When Pd₆Au₂Ag (C2/m, No. 12) is calculated with PBEsol (remark: without LO-TO splitting), the highest zone-center phonon frequency is 200 cm-1.

We ran GW (G0W0 from PBEsol) on the (110) surface of YTaO4 (I41md) (12.2 Å film) and found that its calculated smallest direct gap is 5.654 eV. Experimentally, bulk YTaO4 (C2/c) has an optical gap of 5.0 eV (single crystal, absorption edge from Tauc plots of polarized transmittance).

We ran PBEsol on Ta₂TiNb₁₂ (I4/m, No. 87) and found that its bulk modulus is 182 GPa.

We ran r²SCAN on RbNaSe (P4/nmm) and found that its volume is 31.0 Å³/atom.

We ran rVV10 on O substituting for Cl (site 2 of 3) in MoSCl3 (P-1) (1 in 24) and found that its substitution energy is -0.73 eV.

When a neutral vanadium interstitial in RbCaVCl₆ (P312, No. 149) (supercell of 27 atoms) is calculated with r²SCAN, the largest shift of a host atom is 0.377 Å.

We ran PBEsol on VGe₂O₆ (001) (C2/c, No. 15) (5.2 Å thick film) (remark: doubtful: the gap is so narrow that the bands may be crossed or inverted) and found that its calculated band gap is 0.06 eV.

We ran r²SCAN on neutral O at an interstitial site in Ta₃Si₂ (P4/mbm, No. 127) (30-atom host supercell, Si-rich regime) and found that its formation energy is -1.55 eV.

We ran PBEsol on Au₄Zn (0001) (R3̄m, No. 166) (11.4 Å thick film) and found that its density of states within about 0.2 eV of the Fermi level is 0.279 states/eV per atom.

We ran mBEEF on Nb₂VMo (F4̄3m, No. 216) and found that its density of states within about 0.4 eV of the Fermi level is 1.155 states/eV per atom.

We ran r²SCAN+D3(BJ) on a 2D sheet of Fe₂NiTe₂ (Ibam, No. 72) (1 ML) and found that its work function is 4.29 eV.

We ran r²SCAN on TiNiGe half-Heusler (110) (11.9 Å thick film) and found that its calculated smallest direct gap is 0.295 eV.